Computed values

According to PET-OMat-S (machine-learned potential), TaVTe5Se3 (P1) has an enthalpy of formation of -0.3 eV/atom.

At the DFT-LDA level, the (100) surface of Mn2SiGe (P21) (4.6 Å film) (remark: doubtful: it includes the strain energy of another functional's geometry) shows a surface energy of 2.1 J m⁻².

At the HSE06@PBE level, a (0 1 0)-oriented Ga2AlAs3 surface (Imm2) (12.1 Å film) shows a theoretical lowest direct band-gap energy E_dir of 2.012 eV.

According to RPBE, a (0 1 0)-oriented Zr2CN surface (C2/m) (6.6 Å film) has a WF of 2.5 eV.

At the r2SCAN meta-GGA level, a Sn atom occupying an Al lattice site (site 1 of 3) in ordered Ga0.5Al1.5O3 (R3) (1 in 12) shows a net spin magnetization integrated over the cell of 0.999 μB and a highest spin magnetic moment among all atomic sites of 0.339 μB.

According to GGA-PBEsol, a W atom occupying a vanadium lattice site (8-fold site) in LiV2O5 (Pnma) (1 in 8) has a theoretical largest energy gap near the Fermi level of 1.873 eV and a theoretical energy separation between the highest filled and lowest empty states of 0.000 eV.

According to GGA-PBE, cubic perovskite BaRuO3 (Pm-3m) has a mean atomic volume of 13 Å³/atom. Measurements on BaRuO3 (R-3m) find a volume of 13.78 Å³/atom (diffraction).

According to r2SCAN meta-GGA, HfSnSi2O8 (I-4) (remark: doubtful) has a directional harmonic mean hole mass ⟨1/mh*⟩⁻¹ of 1.646 m_e.

At the DFT-LDA level, a (0001)-oriented alpha-quartz GeO2 surface (P3_221) (7.7 Å film) shows a theoretical bandgap energy of 2.5 eV. Experimentally, bulk GeO2 (hexagonal, quartz type, P3121) has a band gap of 6.6 eV.

At the revPBE level, Li4H3ZnN3 (Imm2) (remark: doubtful: it includes the strain energy of another functional's geometry) shows an enthalpy of formation of -0.3 eV/atom.

At the PBE0@PBE level, a (11-20)-oriented AuAgI2 surface (R3m) (9.1 Å film) (remark: doubtful: the cells may differ in a second way, such as a distortion that only some of them made, so their differences needn't come from the stated change) shows a theoretical lowest direct band-gap energy E_dir of 3.432 eV.

According to r2SCAN meta-GGA, LiMg2Pt (Fm-3m) has a lattice parameter a of 6.369 Å.

According to GGA-PBEsol, the (110) surface of WMoGe4 (Cmme) (8.1 Å film) has a WF of 4.7 eV.

At the PBE+D3(BJ) level, a Si atom occupying a P lattice site in SbPO4 (P2_1/m) (1 in 4) shows a lattice parameter a of 4.745 Å, a b-axis lattice constant of 6.819 Å, a c of 4.993 Å, a mean dopant–neighbour distance over the 4 closest atoms of 1.646 Å and a ΔV_atom/V_atom of -1.369 %.

According to GGA-PBEsol, a (0001)-oriented C40 VSi2 surface (8.5 Å film) has a N(E) within ~0.2 eV of EF of 0.645 states/eV per atom, a spin polarization near the Fermi level of -7.13 % and a highest spin magnetic moment among all atomic sites of 1.047 μB.

At the DFT-LDA level, a La atom occupying a Th lattice site in ThPdSn (F-43m) (1 in 8) (remark: doubtful: it includes the strain energy of another functional's geometry) shows a substitutional energy of 0.2 eV.

At the PET-OMat-S (machine-learned potential) level, a (1 0 0)-oriented HfTiGe2Si2 surface (C2) (6.5 Å film) shows a surface energy of 1.5 J m⁻².

At the r2SCAN+rVV10 level, B1 YAs shows a N(E) within ~0.2 eV of EF of 0.079 states/eV per atom.

According to GGA-PBEsol, SrTiNi2Sb2 (R3m) has a lattice parameter a of 4.256 Å and a c of 23.77 Å.

According to r2SCAN meta-GGA, a (1 1 0)-oriented WGeSi surface (I4mm) (11.6 Å film) (remark: doubtful: it includes the strain energy of another functional's geometry) has a surface energy of 2.1 J m⁻².

At the MACE-MPA-0 (machine-learned potential) level, a (1 0 0)-oriented HfTi2 surface (C2/m) (5.3 Å film) shows a surface energy of 1.9 J m⁻².

At the revPBE level, a (1 0 0)-oriented TaWMo surface (Fmm2) (7.9 Å film) shows a WF of 3.4 eV.

According to GGA-PBE, Cd substituting for Y in In2YAlN4 (Pm) (1 in 4) has a theoretical largest energy gap near the Fermi level of 0.831 eV and a theoretical energy separation between the highest filled and lowest empty states of 0.000 eV.

According to GGA-PBE, a neutral Mn-on-Co antisite in MnCoNi6 (P4/mmm) (32-atom cell, from the pure elements) has a formation energy E_f of -0.5 eV.

According to GGA-PBE, the (111) surface of Co (Fm-3m) (12.0 Å film) (remark: doubtful: it includes the strain energy of another functional's geometry) has a surface energy of 2.0 J m⁻². As measured, Co (Fm-3m) has a mean surface energy of 2.282 J/m² (high temperature, near melting point).

According to GGA-PBEsol, MgCd2Zn3O6 (P31m) has a mean atomic volume of 13 Å³/atom.

At the GGA-PBE level, a B atom occupying a Ge lattice site (site 1 of 3) in ordered Ge1.5Si1.5N4 (Cc) (1 in 6) (remark: doubtful) shows a net spin magnetization integrated over the cell of 0.500 μB and a highest spin magnetic moment among all atomic sites of 0.051 μB.

According to r2SCAN meta-GGA, a (10-10)-oriented hcp Hf surface (5.5 Å film) (remark: doubtful: it includes the strain energy of another functional's geometry) has a surface energy of 2.1 J m⁻².

According to GGA-PBEsol, a (10-10)-oriented RuNi surface (R-3m) (4.5 Å film) has a mean nearest-neighbour (NN) spacing of 2.436 Å, a slab thickness between the outermost nuclei of 3.438 Å and a shortest interatomic distance d_min of 2.364 Å.

At the DFT-LDA level, a sheet of InSe (R3m) (1 layer) shows a valence band maximum below the vacuum level of 6.0 eV.

At the GGA-PBEsol level, the (1 1 1) surface of awaruite (FeNi3) (8.1 Å film) shows a WF of 5.2 eV.

According to PBE+D3(BJ), Ti2S2Se (P-3m1) has a mean atomic volume of 22 Å³/atom.